First-principles data

* GaInSe2, isolated sheet, two layers, turned 180°, Se over In: DFT-LDA (remark: doubtful) electron affinity χ 4.84 eV
* Nb2VTaC2N2 [Pm], 1 + 1 superlattice: MACE-MPA-0 (machine-learned potential) E_f -0.61 eV/atom
* Sn2Cu2AuAg [P4/mmm], 2 + 2 superlattice: MACE-MPA-0 (machine-learned potential) G_VRH 17.36 GPa, Young's modulus E in the Hill approximation 48.20 GPa, Poisson's ratio (Voigt–Reuss–Hill average) 0.388, longitudinal sound velocity vl (polycrystalline) 3.109 km/s, S-wave velocity of the polycrystalline material 1.329 km/s, θD^el 168.0 K
* wurtzite gallium monoarsenide: GW (G₀W₀@PBE) calculated band-gap energy 1.28 eV; vs expt.: GaAs (F-43m): band gap 1.43 eV (bulk)
* GaAlIn2O6 [P-6m2], 1 + 1 superlattice: SevenNet-l3i5+D3(BJ) (machine-learned potential) volume 11.4 Å³ per atom
* HgCdSeTe [Pmm2]: PET-OMat-S (machine-learned potential) E_f -0.35 eV/atom
* WTaSi2C4 [P2221], 2 + 2 superlattice: DFT (PBEsol) density 8.232 g/cm^3, mean nearest-neighbour (NN) spacing 1.936 Å, unit-cell edge length a 4.646 Å, unit-cell parameter b 8.770 Å, unit-cell parameter c 4.644 Å, mean interatomic distance between tungsten and its 4 nearest neighbouring atoms 2.038 Å
* Cu2NiCoTi4 [P4mm], 1 + 1 superlattice: DFT (PBEsol) (remark: doubtful: it includes the strain energy of another functional's geometry) E_f -0.16 eV/atom
* Ni2PtRuSi4 [Pm]: DFT (PBE) calculated band-gap energy 0.00 eV
* CuPt-ordered InAlP2 [R3m]: HSE06@PBE calculated band-gap energy 2.09 eV; vs expt.: Al0.5In0.5P (alloy, F-43m): smallest direct gap 2.69 eV (film, 5 K)
* KTlTeCl6 [R-3m], 2 + 2 superlattice: DFT-LDA E_f -1.21 eV/atom
* B2 LiMg: SevenNet-l3i5 (machine-learned potential) volume 20.2 Å³ per atom
* GeC (germanium carbide), isolated sheet: rev-vdW-DF2 calculated direct band gap 2.035 eV
* Ga2SbAs [P-4m2], 2 + 2 superlattice: DFT (PBEsol) compression modulus 54 GPa
* Sr2SeSO6 [Pm], 1 + 1 superlattice: DFT (PBEsol) density 4.389 g/cm^3, mean nearest-neighbour (NN) spacing 1.821 Å, unit-cell edge length a 4.421 Å, unit-cell parameter b 5.344 Å, unit-cell parameter c 6.394 Å, β (conventional cell) 106.8 degrees
* MoTe2, sheet, two layers, turned 180°, Te over Te: DFT-LDA electron affinity χ 3.96 eV
* ScSbSeTe2, isolated sheet, two layers, turned 180°, Te over Sc: PBE+D3(BJ) adhesion energy between the two layers 0.410 J m-2
* CdF2, sheet, two layers, parallel, F over a deeper F: DFT-LDA electron affinity χ 5.92 eV
* δ-titanium(III) nitride: r2SCAN meta-GGA volume 9.5 Å³ per atom; vs expt.: volume 9.49 Å³/atom (diffraction)
* InGaS2, sheet, two layers, parallel, S over Ga: HSE06 hybrid DFT calculated band-gap energy 2.38 eV
* GaAlPt2Hf4 [Pmmm], 2 + 2 superlattice: r2SCAN meta-GGA volume 17.9 Å³ per atom
* Mo2NbW [Fm-3m]: r2SCAN meta-GGA (remark: doubtful: it includes the strain energy of another functional's geometry) E_f -0.11 eV/atom
* ZnPdTiHf [P4mm], 1 + 1 superlattice: MACE-MPA-0 (machine-learned potential) G_VRH 26.18 GPa, Young's modulus E in the Hill approximation 72.55 GPa, maximum phonon frequency at Γ (simulation cell) 199.9 cm^-1
* GeBiSbS4, isolated sheet, two layers, parallel, S over Ge: DFT-LDA (remark: doubtful) work function Φ 6.30 eV
* NbN (niobium(III) nitride) [I41md]: DFT (PBE) E_f -1.15 eV/atom; vs expt.: NbN (phase not stated): formation enthalpy -59 kcal/mol (298 K)
* SnSiGe2 [P3m1]: PET-OMAD-S (machine-learned potential) volume 24.9 Å³ per atom
* AlCuAg [I4mm]: DFT (PBE) D(E) averaged from about 0.4 eV below to about 0.4 eV above EF 0.238 states/eV per atom
* Ru2CoMnO6 [R3], 1 + 1 superlattice: WC (remark: not the ground state) volume 9.8 Å³ per atom
* Heusler InMnNi2: revPBE D(E) averaged from about 0.4 eV below to about 0.4 eV above EF 0.665 states/eV per atom, DOS spin polarization near EF -31.55 %, largest on-site spin moment 3.412 μB; vs expt.: ordered moment 3.7 μB (for Mn, 15 K, XMCD)
* Mo2NbTaS8 [Pm], 1 + 1 superlattice: r2SCAN+D3(BJ) mean interatomic distance between niobium and its 6 nearest neighbouring atoms 2.450 Å, mean interatomic distance between tantalum and its 6 nearest neighbouring atoms 2.444 Å
* Bi2Te3 (dibismuth tritelluride), isolated sheet, two layers, parallel, Te over Te: r2SCAN+rVV10 adhesion energy between the two layers 0.160 J m-2
* cubic LaAlO3 [Pm-3m]: DFT (PBEsol) effective mass of electrons 0.54 m0